First-principles data

1. tetragonal La2Ni2Sn(100) surface in P4/mbm, 11.2 Å thick film: DFT-HSE06 calculated band gap 0.00 eV
2. Ba3Au4, (010) film, about 12 Å thick, with Ag for the outermost Au: DFT-HSE06 calculated band gap 0.00 eV
3. orthorhombic TaCoTe5 in Cmcm: DFT-HSE06 calculated band gap 0.00 eV
4. monoclinic V9Ir in C2/m: DFT-r2SCAN calculated band gap 0.00 eV
5. orthorhombic NbW3Mo(010) surface in Fmm2, 6.7 Å thick film: DFT-PBEsol calculated band gap 0.00 eV
6. monoclinic Sc2TaNbO8 in P2: BEEF-vdW calculated band gap 3.44 eV
7. tetragonal CoNi4(110) surface in I4/m, 3.9 Å thick film: DFT-PBEsol calculated band gap 0.00 eV
8. orthorhombic LaAlGe2 in Cmcm: DFT-HSE06 calculated band gap 0.00 eV
9. cubic MgS2(001) surface in Pa-3, 12.1 Å thick film: DFT-HSE06 calculated band gap 3.56 eV
10. rhombohedral MgAgCl3(10-11) surface in R-3, 10.7 Å thick film: HSEsol calculated band gap 4.48 eV
11. SrZnO2 in P3121: DFT (LDA) calculated band gap 2.48 eV; vs measured: SrZnO2 (Pnma): band gap 3.95 eV (nanostructure, optical absorption edge)
12. orthorhombic Sr3Cu2Ge3(001) surface in Cmcm, 7.9 Å thick film: DFT-HSE06 calculated band gap 0.00 eV
13. BaNiSn in P213, (110) surface, 9.7 Å film: SG4 calculated band gap 0.00 eV
14. trigonal NiSnSb2(11-20) surface in P3m1, 4.1 Å thick film: DFT-HSE06 calculated band gap 0.00 eV
15. tetragonal MgHfIr2(110) surface in P4/mmm, 9.1 Å thick film: DFT (LDA) calculated band gap 0.00 eV
16. monoclinic Cs2TeO2F4(010) surface in C2/m, 9.4 Å thick film: DFT-HSE06 calculated band gap 5.05 eV
17. orthorhombic Y3Ni(001) surface in Pnma, 9.4 Å thick film: DFT-PBEsol calculated band gap 0.00 eV; vs measured: bulk Y3Ni (Pnma): band gap 0 eV (metallic, no gap)
18. hexagonal BiSF(11-20) surface in P63mc, 4.0 Å thick film: HISS calculated band gap 3.63 eV
19. orthorhombic V3Ru5(100) surface in Pbam, 5.2 Å thick film: DFT-HSE06 calculated band gap 0.00 eV
20. hexagonal Ca3ZnAl3Ge2 in P-62m: DFT-HSE06 calculated band gap 0.00 eV
21. monoclinic Lu4PdAuCu2 in Pm: DFT-HSE06 calculated band gap 0.00 eV
22. tetragonal Pb2SeTe in I41/amd: WC calculated band gap 0.35 eV; vs measured: PbSe0.5Te0.5 (alloy, Fm-3m): band gap 0.3 eV (300 K, optical gap)
23. monoclinic Y6CSe5(010) surface in C2/m, 17.8 Å thick film: DFT-r2SCAN calculated band gap 0.00 eV
24. monoclinic AlGa3As3Sb in Cm: DFT-HSE06 calculated band gap 0.76 eV
25. TiCu8 in I4/mmm, (110) surface, 10.9 Å film: DFT-HSE06 calculated band gap 0.00 eV
26. monoclinic Al3GaTeSeS2 in Cm: HSE06+D3(BJ) calculated band gap 1.75 eV
27. NiSe, (110) film, about 9 Å thick, with Te for the outermost Se: DFT-HSE06 calculated band gap 0.00 eV
28. CoPtSn8 in C222: N12 calculated band gap 0.00 eV
29. orthorhombic Ti5Si in Cmmm: DFT-HSE06 calculated band gap 0.00 eV
30. orthorhombic SrMgH4(010) surface in Cmc21, 6.6 Å thick film: PBEsol+D3(BJ) calculated band gap 2.79 eV
31. Cs2LiAgCl4 in P4mm: DFT-HSE06 calculated band gap 4.02 eV
32. monoclinic K3Sb2(110) surface in C2/c, 6.4 Å thick film: DFT-r2SCAN calculated band gap 0.25 eV